DFT results

| crystal | space group | case | theory | remark | calculated widest band gap in the vicinity of the Fermi level [eV] | observed |
|---|---|---|---|---|---|---|
| CdZn3O4 | Pmm2 | Ni substituting for Zn (site 2 of 2), 1 in 12 | HLE17 | doubtful | 0.532 | CdZn3O4 (alloy, P63mc): band gap 2.46 eV (film, near-band-edge luminescence) |